First-principles data

Q: What does DFT-r2SCAN give for PdIn (Pm-3m) (-1.5% biaxial strain in the (111) plane)?
A: The lattice parameter along the a axis is 3.255 angstrom, the density ρ is 10.66 g/cc, the average nearest-neighbor distance is 2.800 angstrom, the smallest first-neighbour distance of indium is 2.800 angstrom, the largest In–ligand distance in the first coordination shell is 2.874 angstrom and the ε⊥ (normal to the (111) plane) is 1.439 %.
In experiments on unstrained PdIn (B2, Pm-3m), a = 3.249 Å.

Q: What does DFT-r2SCAN give for Ca3Ga3Si2SbO14 (P321) (-1.5% biaxial strain in the (0001) plane)?
A: The strain-induced change in total energy is 3.879 meV atom⁻¹ and the average in-plane normal stress (+ tensile, − compressive) is -3.057 GPa.

Q: What does PET-OMat-S (machine-learned potential) give for trigonal Mo2NbHfN4 (P-3m1, no. 164) (P-3m1 order with 33% unlike pairs)?
A: The bulk modulus is 299 GPa.

Task: estimate the vdW-DF3-opt2 result for Ag7Cu (I4/mmm) (remark: doubtful).
Answer: DOS near EF (about ±0.2 eV) 0.247 states/eV per atom

Task: estimate the DFT-PBEsol result for monoclinic MgSrBa2Te4 (P2/m, no. 10).
Answer: V/N 36 Å^3/atom

Task: estimate the DFT-r2SCAN result for tetragonal Co2B (I4/mcm, no. 140).
Answer: DOS near EF (about ±0.2 eV) 0.557 states/eV per atom, spin polarization around the Fermi energy -63.97 % and largest atomic spin magnetic moment 1.452 Bohr magnetons
As measured, it has an ordered moment of 0.8 μB (tetragonal CuAl2-type, for Co).

Task: estimate the DFT-HSE06 result for orthorhombic PbSr3H2 (Cmcm, no. 63) (remark: without LO-TO splitting).
Answer: highest optical phonon frequency at Γ 994 cm-1

Q: What does DFT-PBEsol give for orthorhombic Zn4CdS2Se3 (Imm2, no. 44) (-1% biaxial strain in the (100) plane)?
A: The electron effective mass m* is 0.11 m_e.

Q: What does DFT-PBEsol give for CeAuGe (P63mc) (-2.4% biaxial strain in the (11-20) plane)?
A: The lattice parameter along the a axis is 4.346 angstrom, the unit cell dimension c is 7.594 angstrom, the density ρ is 10.72 g/cc, the average nearest-neighbor distance is 2.703 angstrom, the smallest first-neighbour distance of gold is 2.535 angstrom and the largest Au–ligand distance in the first coordination shell is 2.577 angstrom.
In the lab, unstrained CeAuGe (NdPdSb type, P63mc) shows a = 4.457, c = 7.91 Å.

Q: What does MACE-MPA-0 (machine-learned potential) give for tetragonal Cd3Ni4Fe (P4/mmm, no. 123)?
A: The bulk modulus is 117 GPa.

Task: estimate the MACE-MPA-0 (machine-learned potential) result for cubic CoRhMnGe (F-43m, no. 216).
Answer: V/N 13 Å^3/atom

Q: What does PET-MAD-S 1.6 (machine-learned potential) give for CdSiCl6 (R-3)?
A: The Hill shear modulus is 19.05 GPa, the isotropic Young's modulus in the Voigt–Reuss–Hill (VRH) scheme is 48.27 GPa, the elastic modulus C11 is 55.56 GPa, the elastic modulus C12 is 16.78 GPa, the elastic modulus C13 is 23.76 GPa and the elastic modulus C33 is 77.03 GPa.

Task: estimate the DFT-HSE06 result for Cs4Au2PSb (Amm2).
Answer: computed bandgap energy 1.6 eV

Q: What does DFT-r2SCAN give for tetragonal MoGd2O2 (I4/mmm, no. 139) (+1% uniaxial strain along [001])?
A: The computed bandgap energy is 0.0 eV.

Q: What does HSE12s give for RhNi2Cu2Al5 (P4mm) (-1% biaxial strain in the (001) plane)?
A: The computed bandgap energy is 0.0 eV.

Q: What does DFT-PBEsol give for cubic AlNiGe (F-43m, no. 216)?
A: The DOS near EF (about ±0.2 eV) is 0.341 states/eV per atom, the mean Fermi velocity ⟨vF⟩ is 8.923 10⁵ m/s, the Hill shear modulus is 58.09 GPa, the isotropic Young's modulus in the Voigt–Reuss–Hill (VRH) scheme is 152.1 GPa, the elastic modulus C11 is 195.9 GPa and the elastic modulus C12 is 101.1 GPa.